Simulation summary

Ba3Lu4O9 [R3], -1.2% biaxial strain in the (10-10) plane / PBEsol / cell volume per atom 15.6 A^3/atom; vs lab value: unstrained Ba3Lu4O9 (R3): volume = 16.24 Å³/atom (diffraction)
Ga2BN2P [Imm2], uniaxial strain ε = +2% along [001] / PET-MAD-S 1.6 (machine-learned potential) / cell volume per atom 11.7 A^3/atom
zircon-type VLuO4 [I41/amd], (001) biaxial strain, ε = +2.4% / r²SCAN+rVV10 / cell volume per atom 13.1 A^3/atom; vs lab value: unstrained VLuO4 (I41/amd): volume = 12.80 Å³/atom (298 K, diffraction)
Na4Cl3Br [Pm-3m] / r²SCAN+D3(BJ) / cell volume per atom 22.5 A^3/atom
ZnIn [Pmmn] / PET-MAD-S 1.6 (machine-learned potential) / cell volume per atom 20.7 A^3/atom
Pd2LaSrSb2 [P-3m1] / PBEsol / cell volume per atom 25.6 A^3/atom
Mo2Ta2Nb3 [R-3m] / HSE06 / cell volume per atom 17.1 A^3/atom
RuSn2 [I4/mcm], -1% biaxial strain in the (110) plane / r2SCAN / cell volume per atom 19.3 A^3/atom; vs lab value: unstrained RuSn2 (I4/mcm): volume = 19.37 Å³/atom (diffraction)
LaBiO2Se [P21/m] / PBEsol / cell volume per atom 20.7 A^3/atom
Ga2AlBaSi [I4mm] / HSE06 / cell volume per atom 22.3 A^3/atom
LaYCu2O2Te2 [P4mm] / MACE-MPA-0 (machine-learned potential) / cell volume per atom 19.7 A^3/atom
AlBiTe2 [C2/c] / MACE-MPA-0 (machine-learned potential) / cell volume per atom 30.8 A^3/atom
Ti2CSi MAX phase / mBEEF / cell volume per atom 12.7 A^3/atom
GaInPd2 [Cmmm] / PBEsol / cell volume per atom 15.8 A^3/atom
Pb2AcAgSe4 [I4/mmm] / PBEsol / cell volume per atom 27.8 A^3/atom
MgGe2S2Se [Immm] / LAK / cell volume per atom 21.1 A^3/atom
SiSeS [P21] / rVV10 / cell volume per atom 25.1 A^3/atom
MgSrS2O8 [R-3], (0001) biaxial strain, ε = +3% / r2SCAN / cell volume per atom 12.1 A^3/atom
VScO4 [P2/c], pressurized to 12 GPa / r2SCAN / cell volume per atom 9.6 A^3/atom; vs lab value: VScO4 (I41/amd) at ambient pressure: volume = 11.79 Å³/atom (296 K, diffraction)
RbCsGeBr4 [I4mm], (110) biaxial strain, ε = -1% / MACE-MPA-0+D3(BJ) (machine-learned potential) / cell volume per atom 37.7 A^3/atom
TiHfN2S [I4mm], (001) biaxial strain, ε = -1% / AM05 / cell volume per atom 17.9 A^3/atom
Mg2CoAg [P4/mmm] / LAK / cell volume per atom 16.3 A^3/atom
Pd2ZrSr [P4/mmm] / rev-vdW-DF2 / cell volume per atom 22.1 A^3/atom
GaNb [Cmcm] / HSE06 / cell volume per atom 16.4 A^3/atom